First-principles data

HSE06 hybrid DFT gives Al4TaNb3O16 (space group Pm) a calculated band gap of 5.15 eV.
r2SCAN+rVV10 gives MgZr2SnO6 (space group P21/m) a calculated band gap of 0.86 eV.
r2SCAN+U predicts that CuMgSnVO6 (space group P21/c) has a calculated band gap of 0.77 eV.
PBE0 predicts that RbLiCl2 (space group P41212) has a calculated band gap of 7.02 eV.
r2SCAN meta-GGA gives Ti2B2O7 (space group C2/m) a calculated band gap of 2.40 eV.
r2SCANh predicts that Li3Mo4O5N3 (space group Cm) has a calculated band gap of 0.00 eV.
HSE06 hybrid DFT gives Ga2Te5 (space group I4/m) a calculated band gap of 1.51 eV. Experimentally, Ga2Te5 (I4/m) has a smallest direct gap of 1.36 eV (film, optical absorption corrected for scattering).
HSE06 hybrid DFT gives Sr2ZnCoO4 (space group Pmc21) a calculated band gap of 3.29 eV.